At the r2SCAN level, ordered W0.5Mo0.5 (Fd-3m) shows an atomic volume of 15.8 Å³/atom.
According to r2SCAN, trirutile CoSb2O6 has an atomic volume of 11.3 Å³/atom. In the lab, CoSb2O6 (P42/mnm) shows a volume of 11.14 Å³/atom (diffraction).
At the r2SCAN level, Au4Ca2Ba (P-1) shows an atomic volume of 25.9 Å³/atom.
According to r2SCAN, Pt3Li3As2 (I213) has an atomic volume of 23.4 Å³/atom.
At the r2SCAN level, half-Heusler CoZrSb shows an atomic volume of 18.6 Å³/atom.
According to r2SCAN, Sb2O5 (C2/c) (no spin) has an atomic volume of 11.5 Å³/atom. Measurements on Sb2O5 (C2/c) find a volume of 11.37 Å³/atom (diffraction).
At the r2SCANh level, La24BiIn7O48 (Cm) shows an atomic volume of 16.5 Å³/atom.
At the r2SCAN level, RhTiGe (Pnma) shows an atomic volume of 15.1 Å³/atom.
According to r2SCAN, BaFeIrAs2 (I-4m2) has an atomic volume of 21.3 Å³/atom.
According to r2SCAN+U, ilmenite-type TaLiO3 (R-3) has an atomic volume of 11.2 Å³/atom. In experiments on TaLiO3 (R3c), the volume is 10.57 Å³/atom (293 K, diffraction).
According to r2SCANh, PbBe8Ge7As4P12 (P1) has an atomic volume of 18.3 Å³/atom.
At the r2SCAN+rVV10 level, Li2MgZrO4 (I-4m2) shows an atomic volume of 9.8 Å³/atom.